First-principles data

Task: estimate the r²SCAN result for Sb4AlNAs4 (I-4) (on the lattice of Sb4GaNAs4) (remark: without LO-TO splitting).
Answer: highest Γ-point phonon frequency 391 cm⁻¹

Task: estimate the SevenNet-l3i5 (machine-learned potential) result for AlB2-type MnB2 (+2.25% shear deformation between [0001] and [11-20]).
Answer: maximum zone-centre vibrational frequency of the computational cell 897.3 cm⁻¹, strain energy E_s 0.540 meV/atom and shearing stress (τ) 1.028 GPa

Q: What does r²SCAN give for BaSr3SbBr5 (Imm2) (remark: doubtful: the cell and its end members may not have kept one structure)?
A: The mixing energy relative to Sr4SbBr5 and Ba4SbBr5 in the C2/m structure is -9.959 meV/atom.

Task: estimate the r²SCAN result for KCl (Cmcm).
Answer: low-frequency dielectric constant 3.7
Experimentally, KCl (Fm-3m) has a static permittivity of 4.68 (temperature doubtful, printed as about 20 K).

Task: estimate the PBEsol result for zirconium aluminum carbide (Zr2AlC) (#194) (at the lattice parameters of Ti2AlC).
Answer: electronic DOS in a window of about ±0.2 eV centered on the Fermi energy 0.734 states/eV per atom

Task: estimate the r²SCAN result for AgSn3 (P4/mmm).
Answer: V/N 24.6 Å3/atom

Task: estimate the r²SCAN result for HgPb3S3Se (#160).
Answer: E_form -0.52 eV/atom

Task: estimate the r²SCAN result for zinc cadmium selenide (ZnCd3Se4) (#38).
Answer: maximum zone-centre vibrational frequency of the computational cell 204.0 cm⁻¹ and mixing energy relative to CdSe and ZnSe in the P42/mnm structure 13.42 meV/atom

Q: What does MACE-MPA-0 (machine-learned potential) give for titanium vanadium molybdenum nitride (Ti2VMoN2) (#44)?
A: The lowest optical phonon frequency at Γ (imaginary shown as negative) is 133.4 cm⁻¹.

Q: What does HSE06 give for CuAgZnSiSTe3 (#1) ((001) in-plane biaxial strain of +1.6%)?
A: The lowest optical phonon frequency at Γ (imaginary shown as negative) is 47.81 cm⁻¹.

Task: estimate the HSE06 result for Hf4AuC2P (#187).
Answer: V/N 15.8 Å3/atom

Q: What does PET-MAD-S 1.6 (machine-learned potential) give for K2AuBr3Cl (#38)?
A: The bulk elastic modulus is 14 GPa.

Task: estimate the LDA result for Cd2Hg2SSeTe2 (#35).
Answer: E_form -0.31 eV/atom

Q: What does PBEsol give for barium lead selenide (BaPbSe2) (#194)?
A: The lowest optical phonon frequency at Γ (imaginary shown as negative) is 31.16 cm⁻¹.

Q: What does PET-OMAD-S+D3(BJ) (machine-learned potential) give for ScVO4 (Cmcm)?
A: The V/N is 12.6 Å3/atom.
In the lab, ScVO4 (I41/amd) shows a volume of 11.79 Å³/atom (296 K, diffraction).

Task: estimate the WC result for beryllium cadmium telluride (BeCd4Te5) (#82).
Answer: theoretical bandgap energy 0.97 eV

Q: What does HISS+SOC give for beryllium cadmium tin arsenide (BeCdSn2As4) (#82)?
A: The theoretical bandgap energy is 0.95 eV.

Task: estimate the PBEsol result for copper bromide (CuBr3) (#166) (at the lattice parameters of AgBr3).
Answer: theoretical bandgap energy 0.00 eV

Task: estimate the r²SCAN result for InAl3P3Sb (#25) ((001) in-plane biaxial strain of +1.5%).
Answer: strain energy E_s 3.637 meV/atom and mean in-plane stress σ_∥ (positive = tensile) 1.609 GPa

Q: What does HISS give for gallium bismuth oxide (GaBiO4) (#65)?
A: The V/N is 11.3 Å3/atom.

Q: What does PBEsol give for tantalum vanadium nitride (Ta2VN3) (#190)?
A: The resistivity ρ at 300 K is 19.7 uOhm cm.

Task: estimate the MS-B86bl result for VRu2Zn (P4/mmm) (-0.5% uniaxial strain along [110]).
Answer: theoretical bandgap energy 0.00 eV

Task: estimate the r²SCAN result for calcium rhodium chloride (CaRhCl6) (#166).
Answer: electronic DOS in a window of about ±0.2 eV centered on the Fermi energy 1.550 states/eV per atom, second-order elastic constant C11 7.27 GPa, second-order elastic constant C12 3.52 GPa, second-order elastic constant C13 7.06 GPa, second-order elastic constant C33 56.14 GPa and second-order elastic constant C44 5.00 GPa

Task: estimate the rSCAN result for NaCl-type CsF (+0.8% uniaxial deformation along [001]).
Answer: theoretical bandgap energy 6.06 eV
Measurements on unstrained CsF (rocksalt, Fm-3m) find a band gap of 9.9 eV.